Calculated properties

SOGGA run on TiTaRe4 (F-43m, #216), lattice parameters set to TiTaCr4 values finished: calculated band gap = 0.00 eV
r2SCANh run on BaSbAsO6 (P-31m) finished: calculated smallest direct gap = 4.397 eV
PET-OMat-S (machine-learned potential) run on W5Te8 (C2/m, #12) finished: volume = 24.3 Å³ per atom
hybrid DFT (HSE06) run on hawleyite (cadmium sulphide) finished: mean electron mass = 0.17 electron masses [experimental value: CdS (P63mc): electron mass = 0.2 m_e (0 K)]
HSE06+BSE run on TlSbF6 (R-3), on the lattice of TlUF6 finished: binding energy of the lowest direct exciton = 2.223 eV, energy of the lowest bright exciton = 3.990 eV, refractive index at 589 nm with excitons = 1.708
hybrid DFT (HSE06) run on NaCuCdS2 (P3m1, #156), at 4.5 gigapascals finished: calculated band gap = 1.47 eV
vdW-DF run on Pb7Se6Te (R3m) finished: mean electron mass = 0.43 electron masses
HSE06+D3(BJ) run on F (I4/m), at 2 GPa finished: calculated band gap = 5.95 eV
DFT (PBEsol) run on ZrGeO4 (I41/a), -1.5% biaxial strain in the (001) plane, other dimensions held finished: energy relative to the unstrained cell = 9.382 meV/atom, mean in-plane stress, positive in tension = -9.331 GPa
r2SCAN+D3(BJ) run on arsenic selenide (As2Se3) (C2/m, #12), at 3 gigapascals finished: mean electron mass = 0.22 electron masses [experimental value: As2Se3 (phase not stated) at ambient pressure: electron mass = 0.36 m_e]
rMS-RPBEl run on TiWPt2Al4 (Pmm2, #25), (001)-plane biaxial strain: -3% finished: density of states within about 0.2 eV of the Fermi level = 0.506 states/eV per atom
DFT (PBEsol) run on RbAuSe (Cmcm, #63) finished: volume = 32.0 Å³ per atom [experimental value: volume = 31.76 Å³/atom (diffraction)]